DFT results

CdI2-type SiS2 | rev-vdW-DF2 | E_form: -0.69 eV/atom [observed: SiS2 (Ibam): formation enthalpy -250 kJ/mol (298 K, thermochemical tables)]
C8H21NO4S in No. 2 | SevenNet-l3i5+D3(BJ) (machine-learned potential) (remark: doubtful: the cell isn't fully relaxed) | E_form: -0.44 eV/atom
Y2Co3NiSi4 in No. 21 | PET-OMat-S (machine-learned potential) | E_form: -0.83 eV/atom
UPTe in P4/nmm | PBEsol | E_form: -0.62 eV/atom
Ir2Co2NiAl5 in C2/m | r2SCAN (remark: doubtful: it includes the strain energy of another functional's geometry) | E_form: -0.79 eV/atom
AsOFCl2 in No. 14 | r²SCAN+D3(BJ) | E_form: -1.14 eV/atom
YTiZr6 in P-6m2 | r2SCAN | E_form: 0.07 eV/atom
IrCoCu2Al6 in P-3m1, P-3m1 order with 0% unlike pairs | r²SCAN-L (remark: doubtful: it includes the strain energy of another functional's geometry) | E_form: -0.50 eV/atom
Hf2VSe6 in No. 12 | r²SCAN+D3(BJ) (remark: doubtful: it includes the strain energy of another functional's geometry) | E_form: -1.27 eV/atom
SbSe2 in P-3m1 | rev-vdW-DF2 | E_form: -0.16 eV/atom
CsIF in I4/mmm | WC | E_form: -2.18 eV/atom
Sn3Hg3S2Te4 in No. 6 | MACE-MPA-0 (machine-learned potential) | E_form: -0.20 eV/atom
Ba2Mg6PbSi2 in No. 8 | PBEsol | E_form: -0.26 eV/atom
UCo5Si3 in No. 123 | PBEsol | E_form: -0.47 eV/atom
Li4SrAs2 in R-3m | r2SCAN | E_form: -1.02 eV/atom
Cd3HgSeS3 in No. 46 | MACE-MPA-0 (machine-learned potential) | E_form: -0.52 eV/atom
GeBiS in No. 12 | r²SCAN+rVV10 | E_form: -0.18 eV/atom
Zr6PtSe2 in No. 189 | r²SCAN+rVV10 (remark: doubtful: it includes the strain energy of another functional's geometry) | E_form: -0.96 eV/atom
BaNb2O6 in No. 51 | MACE-MPA-0 (machine-learned potential) | E_form: -2.90 eV/atom
MgSbTe2I in No. 12 | PBEsol | E_form: -0.57 eV/atom
WC-type ZrSe in No. 187 | r2SCAN | E_form: -1.56 eV/atom
TiFe3In2 in No. 123 | r2SCAN (remark: doubtful) | E_form: 0.08 eV/atom
ordered YAs0.25Sb0.75 in No. 65 | SCAN+rVV10 (remark: doubtful: it includes the strain energy of another functional's geometry) | E_form: -1.40 eV/atom
In6AlSb3As4 in No. 160 | MACE-MPA-0 (machine-learned potential) | E_form: -0.03 eV/atom
SrFe2O6 in P-31m | HSE06 (remark: not the ground state; doubtful: it includes the strain energy of another functional's geometry) | E_form: -1.41 eV/atom
NbSn2SSe5 in No. 156 | rev-vdW-DF2 | E_form: -0.50 eV/atom
Sc2Ag2Cu2MgIn in No. 115 | r2SCAN | E_form: -0.27 eV/atom
CuTe5 in Cmmm | PET-OMat-S (machine-learned potential) | E_form: 0.04 eV/atom
Sr2HfBiO6 in P-1 | SevenNet-0 (machine-learned potential) | E_form: -2.60 eV/atom
PbAg2SnS4 in No. 23 | r2SCAN | E_form: -0.39 eV/atom
Fe4CoNi15 in No. 123 | SevenNet-l3i5 (machine-learned potential) | E_form: -0.07 eV/atom
Ti5NbC2As2 in No. 38 | PET-OMat-S (machine-learned potential) | E_form: -0.89 eV/atom